Computed values

PBE run on rhombohedral potassium niobium oxide (space group No. 160), uniaxial strain ε = -0.8% along [11-20] finished: calculated smallest direct gap = 3.190 eV
GFN1-xTB (tight binding) run on W₃VS₈ (space group No. 25) finished: bulk modulus = 56 GPa
MACE-MPA-0 (machine-learned potential) run on iron monotelluride, two-dimensional (2D) nanosheet finished: lowest optical phonon at the zone centre (negative if imaginary) = 65.32 cm⁻¹
SevenNet-l3i5 (machine-learned potential) run on InTi2S4I (space group P4/mmm) finished: lowest optical phonon at the zone centre (negative if imaginary) = -34.46 cm⁻¹
GW (G₀W₀@LDA) run on stishovite (silicon dioxide) (space group No. 136), [001], [110] shear strain component = +4.5% finished: calculated band gap = 8.21 eV; vs experiment: unstrained SiO2 (P42/mnm): optical gap 8.75 eV (single crystal, 290 K, optical absorption threshold)
r²SCAN run on SnSSe, sheet finished: mean in-plane Young's modulus of the sheet = 68.74 N/m
PBE run on iron arsenide (space group No. 62), in the unit cell of FeP finished: mean distance to the nearest neighbour = 2.229 Å, mean distance from the As site to its 8 nearest neighbours = 2.378 Å
PET-OMAD-S (machine-learned potential) run on WMo3N4 (space group P-6m2) finished: formation energy = -0.59 eV per atom
PBE run on HfZrN₂ (space group No. 187) (remark: doubtful) finished: mean Fermi velocity = 4.727 10⁵ m/s
PBE+D3(BJ) run on VSnSe₄ (space group No. 164), opposite spins on successive (0001) layers finished: volume = 22.4 Å³ per atom
r²SCAN run on Hf₂Zr₂NbC₃N₂ (space group No. 44), biaxially strained by -4.5% in the (100) plane, cell otherwise fixed finished: density of states within about 0.2 eV of the Fermi level = 0.224 states/eV per atom, energy relative to the unstrained cell = 113.7 meV/atom, mean in-plane stress, positive in tension = -37.05 GPa
PBEsol run on 2H-silicon carbide, [1-100], [0001] shear strain component = +2.25% finished: static dielectric constant = 10.6; vs experiment: unstrained SiC (4H, P63mc): static permittivity 10
MACE-MPA-0 (machine-learned potential) run on CaHfFe₄ (space group No. 216) finished: shear modulus (Hill average) = 48.73 GPa, Young's modulus (Hill average) = 128.0 GPa, elastic constant C11 = 167.2 GPa, elastic constant C12 = 87.81 GPa, elastic constant C44 = 55.91 GPa
AM05 run on Pb₂HfSnO₆ (space group No. 107), external pressure of 6 GPa finished: volume = 13.6 Å³ per atom
SevenNet-l3i5 (machine-learned potential) run on PdNi5 (space group P-6m2) finished: volume = 11.7 Å³ per atom
PBE+D3(BJ) run on InGa₇Se₄S₄ (space group No. 8), uniaxial strain ε = -2% along [010] finished: lattice constant b = 3.633 Å, lattice constant c = 6.459 Å, density = 4.655 g/cm³, mean distance to the nearest neighbour = 2.399 Å, shortest distance from Se to its first shell of neighbours = 2.436 Å, longest distance from Se to its first shell of neighbours = 2.602 Å
HSE06@PBE run on Sr₂HfSnO₆ (space group No. 87) finished: calculated band gap = 5.57 eV
LDA run on Mo6CoAg (space group Pm-3), +1.6% biaxial strain in the (001) plane finished: density of states within about 0.2 eV of the Fermi level = 1.241 states/eV per atom, spin polarisation near the Fermi level = -10.73 %, largest spin moment on one atom = 0.384 μB
SevenNet-0 (machine-learned potential) run on K₂AuAlI₆ (space group No. 123) finished: formation energy = -0.91 eV per atom
PET-OMat-S (machine-learned potential) run on TaMoC₂ (space group No. 123), in the unit cell of TaNbC₂ (remark: without LO-TO splitting) finished: highest zone-center phonon = 501 cm⁻¹
PBE+D3 run on trigonal Te (space group P3121) finished: volume = 32.9 Å³ per atom; vs experiment: volume 34.00 Å³/atom (diffraction)
RPBE run on SnPtTe₄, two-dimensional (2D) nanosheet, isotropic in-plane strain of +3.6% finished: energy relative to the unstrained cell = 23.61 meV/atom, mean in-plane stress, positive in tension = 1.988 N/m
rev-vdW-DF2 run on δ′-niobium mononitride finished: density of states within about 0.2 eV of the Fermi level = 0.314 states/eV per atom, shear modulus (Hill average) = 185.7 GPa, Young's modulus (Hill average) = 464.9 GPa, energy relative to the I41md structure = 122.8 meV/atom, Poisson's ratio (Hill average) = 0.252, longitudinal speed of sound in a polycrystal = 8.319 km/s; vs experiment: NbN (hexagonal epsilon-NbN, P63/mmc): Poisson's ratio 0.272 (ceramic, 300 K, ultrasonic interferometry), longitudinal speed of sound 8.77 km/s (ceramic, 300 K, ultrasonic interferometry); NbN (phase not stated): shear modulus 156 GPa (isotropic average); NbN (ε, hexagonal, P63/mmc): Young's modulus 480 GPa
PBEsol run on Hf₄Ti₃N₇ (space group No. 12), uniaxial strain ε = +1% along [010] finished: volume = 10.6 Å³ per atom